Calculated properties

Ta₁₆W₁₆Ni [R3̄m, no. 166], nonmagnetic calculation by r²SCAN => volume 16.8 Å³/atom
Ag8HgCd15Al8S32 [I-4] by r²SCANh => volume 23.2 Å³/atom
Ca₇VMo₈O₃₂ [P1, no. 1] by r²SCANh => volume 12.7 Å³/atom
Ag₂CdSiSe₂S₂ [C2, no. 5] by r²SCAN => volume 23.9 Å³/atom
Y₃Cu₄Sn₄ [Immm, no. 71] by r²SCAN+rVV10 => volume 20.3 Å³/atom
β-magnesium arsenide by r²SCAN+rVV10 => volume 21.0 Å³/atom; vs experimental value: Mg3As2 (Pn-3m): volume = 22.70 Å³/atom (diffraction)
InTe₃ [Cmcm, no. 63] by rev-vdW-DF2 => volume 30.9 Å³/atom
UCoNi [Imma, no. 74] by r²SCAN => volume 14.1 Å³/atom
hexagonal La2O2S [P-3m1] by r²SCAN => volume 19.8 Å³/atom; vs experimental value: volume = 19.70 Å³/atom (diffraction)
Ba₃Al₂Ge₃ [Cmcm, no. 63] by r²SCAN => volume 29.0 Å³/atom
KZr₂(AsO₄)₃ [R3̄c, no. 167] by r²SCAN => volume 16.4 Å³/atom
GaZr7Mo8O32 [C2] by HSE => volume 10.3 Å³/atom
Ag₂ZnIn₂S₅ [Cm, no. 8] by HSE => volume 23.7 Å³/atom
Mg₃Ga₃N₅ [P1̄, no. 2] by r²SCAN => volume 11.8 Å³/atom
SmTl₂ [Cmmm, no. 65] by r²SCAN => volume 27.6 Å³/atom
ErCuSb₂ [P4/nmm, no. 129] by r²SCAN+rVV10 => volume 22.0 Å³/atom